Simulation summary

| Formula | Symmetry | Case | Functional | Remark | Result | observed |
|---|---|---|---|---|---|---|
| trigonal Au2 Co1 In1 Pd1 | No. 156 | Ag substitutional on In, 1/6 substitution | r2SCAN+rVV10 | doubtful | substitution energy 1.14 eV | - |
| rhombohedral Mo1 O2 Sc1(10-10) surface | No. 166 | 4.4-Å-thick slab | PBEsol | - | work function 4.00 eV | - |
| Cu2TeSe3 | Cc | (010) surface, 17.1 Å film | TM | - | electron affinity 4.52 eV | - |
| monoclinic Al8 Mo2 W1(100) surface | No. 12 | 9.0-Å-thick slab | r2SCAN | - | density of states within about 0.2 eV of the Fermi level 0.538 states/eV per atom | - |
| MgCd3Te4 | Amm2 | Bi substituting for Cd (site 1 of 2), 8.33% Bi | MGGAC | - | net spin moment of the cell 1.036 μB; largest spin moment on one atom 0.370 μB | - |
| triclinic LiCN4H2O | No. 2 | - | rVV10 | doubtful | electron effective mass 4.96 electron masses | - |
| cubic Cu1 F3 | No. 204 | neutral F interstitial, 32-site supercell, μ_F at the F-rich limit | PBEsol | doubtful: the cells may differ in a second way, such as a distortion that only some of them made, so their differences needn't come from the stated change | formation energy 1.65 eV | - |
| tetragonal Ir2 Sc3 Zn1 | No. 123 | - | PET-OMAD-S (machine-learned potential) | - | bulk modulus 124 GPa | - |
| 2H-YCuO2 | - | - | HSE06 | - | lattice constant a 3.522 Å; lattice constant c 11.41 Å | a = 3.522, c = 11.42 Å (powder) |
| trigonal Ba1 La1 Pd2 Sb2(11-20) surface | No. 164 | 6.8-Å-thick slab | r2SCAN+SOC | doubtful: it includes the strain energy of another functional's geometry | surface energy 0.96 J/m² | - |
| Fe5CoPd2Pt2 | Pmm2 | - | r2SCAN | - | density 11.65 g/cm³; mean distance to the nearest neighbour 2.591 Å; lattice constant a 2.740 Å; lattice constant b 3.584 Å; lattice constant c 13.66 Å; mean distance from Pt to its 12 nearest neighbours 2.685 Å | - |
| monoclinic Bi2 Cu2 La1 O4 S2 | No. 12 | B substitutional on S, 1/8 substitution | SG4 | doubtful: it includes the strain energy of another functional's geometry | substitution energy 2.41 eV | - |
| orthorhombic Br4 Os1 | No. 65 | Fe substitutional on Os, 1/6 substitution | r2SCAN+rVV10 | - | calculated gap between filled and empty levels 0.000 eV | - |
| As1 S6 Sb3 | - | Se substitutional on S (site 4 of 6) in a sheet, 1/18 substitution | PBEsol | doubtful | electron affinity 4.49 eV | - |
| trigonal C1 Nb2 | No. 164 | - | PET-OMat-S (machine-learned potential) | - | shear modulus (Hill average) 83.26 GPa; Young's modulus (Hill average) 220.8 GPa; elastic constant C11 381.4 GPa; elastic constant C12 116.7 GPa; elastic constant C13 128.2 GPa; elastic constant C33 392.8 GPa | - |
| tetragonal As1 Sc1 Te1 | No. 129 | - | r2SCAN+SOC | - | density of states within about 0.4 eV of the Fermi level 0.301 states/eV per atom | - |
| tetragonal Al1 Ni2 Ti2(100) surface | No. 127 | 10.1-Å-thick slab | MS-B86bl | doubtful: it includes the strain energy of another functional's geometry | surface energy 2.46 J/m² | - |
| rhombohedral Ge1 Na1 P1 | No. 160 | Ca substitutional on Na, 1/16 substitution | r2SCAN | doubtful | lattice constant c 16.92 Å | - |
| rhombohedral Cu1 In4 Mn1 Se8 | No. 160 | neutral In interstitial, 28-atom simulation cell | PBEsol | - | largest shift of a host atom 2.140 Å | - |
| orthorhombic Al3 As3 Ga1 P1 | No. 25 | - | GW (G0W0 from HSE06) | - | calculated widest gap near the Fermi level 1.906 eV; calculated gap between filled and empty levels 1.906 eV | - |
| monoclinic ordered Cd0.375Hg0.625Se | No. 6 | In substitutional on Cd (site 1 of 3), 1/6 substitution | PET-MAD-S 1.6 (machine-learned potential) | - | substitution energy -0.09 eV | - |
| tetragonal Ge1 Rh2 Si1 Sr1 | No. 129 | - | PBEsol | - | elastic constant C44 53.45 GPa; Poisson's ratio (Hill average) 0.335; longitudinal speed of sound in a polycrystal 5.075 km/s; transverse speed of sound in a polycrystal 2.526 km/s; elastic Debye temperature 323.7 K | - |
| trigonal Ag1 Cu1 F8 Ti1 | No. 156 | - | BLYP | - | formation energy -2.27 eV per atom | - |
| cubic Fe2 Si1 Ti1(110) surface | No. 225 | 9.9-Å-thick slab | HSE03 | - | work function 4.16 eV | - |
| tetragonal N3 Zr4 | No. 139 | - | HSE06 | - | density of states within about 0.2 eV of the Fermi level 0.376 states/eV per atom | - |
| Ga8TeSe5S2 | Pm | neutral S vacancy (site 2 of 2), 32-atom cell | HSE06+D3(BJ) | - | calculated widest gap near the Fermi level 0.817 eV; calculated gap between filled and empty levels 0.817 eV | - |
| monoclinic Ba3 F3 N1 | No. 11 | - | PET-MAD-S 1.6 (machine-learned potential) | - | lowest optical phonon at the zone centre (negative if imaginary) 43.93 cm⁻¹ | - |
| hexagonal Co4 Ni1 Pt1(11-20) surface | No. 191 | 4.0-Å-thick slab | HSE06 | doubtful: the cells may be in different spin or electronic states, so their differences needn't come from the stated change | magnetic moment 1.62 μB per atom | - |
| hexagonal La6 Ru1 Sn2(10-10) surface | No. 189 | 14.5-Å-thick slab | r2SCAN | - | surface energy 0.87 J/m² | - |
| trigonal C3 Si5(11-20) surface | No. 156 | 7.9-Å-thick slab | PBEsol | - | work function 4.83 eV | - |
| trigonal As1 K1 O6 Se1 | No. 149 | - | r2SCAN | - | formation energy -1.23 eV per atom | - |
| tetragonal Fe4 Mo1(101) surface | No. 87 | 7.9-Å-thick slab | r2SCAN | doubtful | magnetic moment 1.92 μB per atom | - |